CuAuLi8 (space group I41/a) / DFT (r2SCAN) / cell volume per atom: 16.0 Å^3/atom
orthorhombic AlHf$_3$C (space group Cmcm, No. 63) / BEEF-vdW / electronic DOS in a window of about ±0.4 eV centered on the Fermi energy: 0.561 states/eV per atom
tetragonal LaSrSi$_4$ (space group I-4m2, No. 119) / r²SCAN+SOC / electronic DOS in a window of about ±0.4 eV centered on the Fermi energy: 0.293 states/eV per atom
orthorhombic Sn$_3$PtIr$_2$Ru$_3$Ti$_3$ (space group Imm2, No. 44) / MACE-MPA-0 (machine-learned potential) / heat of formation: -0.56 eV/atom
Mg2Rh5GaB2 (space group P4/mbm), Zn substituting for Ga, 1 in 4 / DFT (PBEsol) / electronic DOS in a window of about ±0.4 eV centered on the Fermi energy: 0.305 states/eV per atom
monoclinic Bi$_3$In$_2$Au$_6$Sb (space group Pm, No. 6) / hybrid DFT (HSE06) / electronic DOS in a window of about ±0.4 eV centered on the Fermi energy: 0.313 states/eV per atom
monoclinic In$_6$N$_2$AsPSb$_2$ (space group Cm, No. 8) / DFT (PBEsol) / cell volume per atom: 24.9 Å^3/atom
orthorhombic Ir$_6$Mo$_5$Ta (space group Pmm2, No. 25) / vdW-DF2 / electronic DOS in a window of about ±0.4 eV centered on the Fermi energy: 0.669 states/eV per atom
monoclinic In$_2$Cu$_3$Pd$_4$ (space group C2/m, No. 12) / r²SCAN+SOC / electronic DOS in a window of about ±0.2 eV centered on the Fermi energy: 0.344 states/eV per atom
monoclinic Pt$_3$Si(010) surface (space group C2/m, No. 12), 11.7 Å thick / DFT (r2SCAN) / mean nearest-neighbor separation: 2.360 Å / z$_{max}$ − z$_{min}$ of the slab's atomic positions: 11.14 Å / minimum nearest-neighbour distance: 2.296 Å
rhombohedral Al$_3$Ga$_3$In$_2$N$_8$ (space group R3m, No. 160), C atom occupying a N lattice site (site 1 of 8), 12.5% C doping / hybrid DFT (HSE06) / calculated HOMO-LUMO energy gap ΔE$_{HL}$: 0.000 eV
roquesite (InCuS$_2$) / TM (remark: doubtful: it includes the strain energy of another functional's geometry) / heat of formation: -0.47 eV/atom [measured: formation enthalpy -222 kJ/mol (give or take 0.034, from 902 to 1,110 K, by Knudsen-cell mass spectrometry)]
tetragonal AuK$_2$Br$_4$ (space group P4/mmm, No. 123), neutral missing Au atom, 28-atom simulation cell, with respect to the elemental phases / DFT (PBEsol) / E$_{form}$: 0.27 eV
monoclinic IrSi(010) surface (space group P2$_1$/c, No. 14), 11.4 Å thick / BEEF-vdW / workfunction: 4.96 eV [measured: IrSi (Pnma): work function 5.08 eV (photoemission in UHV)]
triclinic MnKCl$_3$ (space group P-1, No. 2), Fe atom occupying a Mn lattice site, on 1 of 6 sublattice sites / r²SCAN+rVV10 / net spin magnetization integrated over the cell: 1 μB / maximum site-projected spin moment: 4.391 μB
Sc2AlN3 (space group P21/m) / r²SCAN+D3(BJ) / heat of formation: -1.93 eV/atom
monoclinic VTa$_2$O$_6$ (space group C2/m, No. 12), neutral missing vanadium atom, cell size N$_{atoms}$ = 36 / hybrid DFT (HSE06) / calculated HOMO-LUMO energy gap ΔE$_{HL}$: 1.934 eV / maximum site-projected spin moment: 2.427 μB
Ti4CoAg (space group P4/mmm), (110) surface, 8.3 Å film / r²SCAN+rVV10 / electronic DOS in a window of about ±0.2 eV centered on the Fermi energy: 0.865 states/eV per atom / spin polarisation near the Fermi level: -4.73 % / maximum site-projected spin moment: 1.270 μB
monoclinic BiScSe$_3$(010) surface (space group P2$_1$/m, No. 11), 7.9 Å thick / DFT (PBEsol) / surface energy σ: 0.52 J/m²
BaLaCuO4 (space group I4mm), Zn substituting for Cu, 1 in 5 / PET-OMat-S (machine-learned potential) / energy of substitution: -1.16 eV
monoclinic InNiCoSb(100) surface (space group P2$_1$, No. 4), 14.6 Å thick / DFT (PBEsol) / electronic DOS in a window of about ±0.2 eV centered on the Fermi energy: 0.687 states/eV per atom
GaPSe4 (space group P-42c), Si substituting for Ga, 1 in 4 / DFT-LDA / calculated largest gap near E$_F$: 1.254 eV / calculated HOMO-LUMO energy gap ΔE$_{HL}$: 0.000 eV
cubic Mn$_{13}$Si$_3$ (space group Pm-3m, No. 221), neutral Si antisite on the Mn site (site 2 of 4), cell size N$_{atoms}$ = 32 / DFT (PBEsol) / average outward breathing displacement of the defect's nearest neighbours: 0.012 Å / largest host-atom relaxation distance: 0.016 Å
monoclinic RhTeBr (space group C2/m, No. 12), nanosheet, number of layers: 1 / HISS+SOC / calculated smallest valence-to-conduction band gap at the same k-point: 2.562 eV